Computed values

SrCo2Ga5 in Immm / PET-OMat-S (machine-learned potential) / Hill-averaged shear modulus GH 34.69 GPa / aggregate Young's modulus Y (VRH) 88.64 GPa / Poisson's ratio νH in the Hill approximation 0.278 / longitudinal sound velocity vl (polycrystalline) 4.182 km s⁻¹ / transverse elastic wave velocity in the polycrystal 2.321 km s⁻¹ / θD from elastic constants 294.4 K
PtIr3Al4 in Im-3m / hybrid DFT (HSE06) / formation energy -1.1 eV per atom
Rh2Co in C2/m, +1.5% uniaxial strain along [010] / PBEsol+DMFT / calculated energy gap 0.0 eV
C4H6N4O3S2 in P-1, at 6 GPa / r2SCAN+D3(BJ) / cell length a 4.941 Å / cell parameter along the b axis 8.251 Å / lattice parameter c 8.548 Å / theoretical density 2.258 g/cm3 / avg. NN distance rNN 1.223 Å / d_min(O–first shell) 1.234 Å; vs experiment: C4H6N4O3S2 (P-1): a = 5.318, b = 9.065, c = 9.43 Å (single crystal, single-crystal X-ray diffraction, on the paper's own axes)
gamma-MnS in P63mc, at 4.5 GPa / SevenNet-0 (machine-learned potential) (remark: not the ground state) / mean atomic volume 21 Å^3/atom; vs experiment: MnS (F-43m) at ambient pressure: volume = 21.95 Å³/atom (diffraction)
COTe in R3m / vdW-DF-cx / electron effective mass 1.16 m_0
antiperovskite Sc3InN, at 6 GPa / DFT (r2SCAN) / electronic density of states near the Fermi level (within about 0.2 eV) 0.450 states/eV per atom
In7Pb5 in Pmm2 / r2SCAN+SOC / mean atomic volume 29 Å^3/atom
ThRhAs in F-43m, on the lattice of ThRhSb / r2SCAN+SOC (remark: doubtful: the gap is so narrow that the bands may be inverted) / orientationally averaged effective hole mass (harmonic average) 0.143 m_0
MgTiF6 in P-31c, -1.5% uniaxial strain along [0001] / DFT (r2SCAN) / strain energy 1.062 meV atom⁻¹ / σ_uniaxial (tensile > 0) -1.561 GPa
C4H4N8 in P2_1/c, at 1 GPa / BEEF-vdW / electron effective mass 1.80 m_0
KCaSbCl6 in P312 / MS2 (remark: doubtful) / electron effective mass 1.31 m_0
Sr2ZrNbO6 in C2/m / DFT (r2SCAN) / θD from elastic constants 478.8 K
In5AlP6 in C2/m / PET-MAD-S 1.6 (machine-learned potential) / Hill-averaged shear modulus GH 45.90 GPa / aggregate Young's modulus Y (VRH) 114.1 GPa / Poisson's ratio νH in the Hill approximation 0.243 / longitudinal sound velocity vl (polycrystalline) 4.975 km s⁻¹ / transverse elastic wave velocity in the polycrystal 2.898 km s⁻¹ / θD from elastic constants 353.1 K
MoIr2 in P6/mmm, on the lattice of MoNi2 / DFT (PBEsol) (remark: doubtful) / average vF 6.897 10⁵ m/s
ordered Mg0.25Zn0.75S0.25Te0.75 in Amm2, -1% uniaxial strain along [100] / BLYP / orientationally averaged effective hole mass (harmonic average) 0.242 m_0
Ti3Se4 in C2/m, +3.6% shear strain between [010] and [001] / hybrid DFT (HSE06) (remark: doubtful) / largest local spin magnetic moment μ_spin 0.874 Bohr magnetons
Co2ZrSi2 in I4/mmm, -3% uniaxial strain along [100], other dimensions held / DFT-LDA / calculated energy gap 0.0 eV
γ-InSe, -2.4% biaxial strain in the (10-10) plane / HSE06+D3 / mean atomic volume 29 Å^3/atom
AlB2N2P in P3m1, on the lattice of GaB2N2P / hybrid DFT (HSE06) / calculated minimum direct energy gap 1.753 eV
CaTiBr5 in C2/c / DFT (PBEsol) / largest local spin magnetic moment μ_spin 0.865 Bohr magnetons
MgZn4S3Se2 in I-4m2, on the lattice of CdZn4S3Se2 / DFT (PBEsol) / orientationally averaged effective hole mass (harmonic average) 0.369 m_0 / Hill-averaged shear modulus GH 27.23 GPa / aggregate Young's modulus Y (VRH) 71.48 GPa / C11 110.1 GPa / C12 28.06 GPa
HfGe2 in Cmcm, -3% uniaxial strain along [100] / PET-OMAD-S (machine-learned potential) / mean atomic volume 17 Å^3/atom; vs experiment: unstrained HfGe2 (Cmcm): volume = 18.03 Å³/atom (diffraction)
Mn3Ge in P6_3/mmc, +1.6% uniaxial strain along [1-100] / EV93 / electronic density of states near the Fermi level (within about 0.2 eV) 0.851 states/eV per atom / spin polarization P close to the Fermi level 9.70 % / largest local spin magnetic moment μ_spin 1.654 Bohr magnetons; vs experiment: Mn3Ge (P63/mmc): ordered moment = 2.5 μB (for Mn, roughly, at 100 K, by neutron diffraction, on a powder)
Au4In3Sb in Cmmm / PET-OMat-S (machine-learned potential) / formation energy -0.2 eV per atom
Zn2CdPb4STe6 in Cm / PET-MAD-S 1.6 (machine-learned potential) / compression modulus 23 GPa
SbGaS2Se in Cmc2_1 / MACE-MPA-0+D3(BJ) (machine-learned potential) / mean atomic volume 25 Å^3/atom
NiO in R-3m, +1.5% uniaxial strain along [1-100] / PBEsol+DMFT / maximum long-time d-shell magnetic moment in the paramagnetic phase 1.879 Bohr magnetons / highest instantaneous on-site magnetic moment of the d electrons 1.909 Bohr magnetons
NaScBi2O6 in R3 / DFT (PBEsol) / electron effective mass 0.50 m_0
Rb2SrCdAs2 in P-4m2 / hybrid DFT (HSE06) / electron effective mass 0.14 m_0
hcp Ru in P6_3/mmc / GW (G0W0@PBE) (remark: doubtful) / average vF 6.767 10⁵ m/s
RhSn in Pnma, -2.4% biaxial strain in the (100) plane / DFT (r2SCAN) / cell length a 5.979 Å / cell parameter along the b axis 3.812 Å / lattice parameter c 6.448 Å / theoretical density 10.02 g/cm3 / avg. NN distance rNN 2.642 Å / d_min(Rh–first shell) 2.642 Å